When Sc5Ga3 (P63/mcm) is calculated with PET-OMAD-S (machine-learned potential), the ΔEf is -0.5 eV atom⁻¹. As measured, Sc5Ga3 (P63/mcm) has a formation enthalpy of -475 kJ/mol (give or take 0.021, by high-temperature direct synthesis calorimetry).

When Au3PS4 (I-42m, tetragonal) is calculated with optB88-vdW (remark: doubtful: it includes the strain energy of another functional's geometry), the ΔEf is 0.0 eV atom⁻¹.

When TiFeRhGe (F-43m) is calculated with RPA@PBEsol (remark: doubtful: it includes the strain energy of another functional's geometry), the ΔEf is -0.5 eV atom⁻¹.

When AgAlHfSe4 (I-4, tetragonal) is calculated with SCAN+rVV10 (remark: doubtful: it includes the strain energy of another functional's geometry), the ΔEf is -0.9 eV atom⁻¹.

When Zn2HgP6F6 (C2/m, monoclinic) is calculated with r2SCAN (remark: doubtful: it includes the strain energy of another functional's geometry), the ΔEf is -1.3 eV atom⁻¹.

We ran r2SCAN on rhombohedral double perovskite NiLa2MnO6 and found that its ΔEf is -2.8 eV atom⁻¹.

When ZnTe (P63/mmc, hexagonal) is calculated with AM05, the ΔEf is -0.1 eV atom⁻¹. Experimentally, ZnTe (zincblende (B3), F-43m) has a formation enthalpy of -120 kJ/mol (298 K).

We ran PBEsol on Ge2HfZrO6 (Pm, monoclinic) and found that its ΔEf is -2.6 eV atom⁻¹.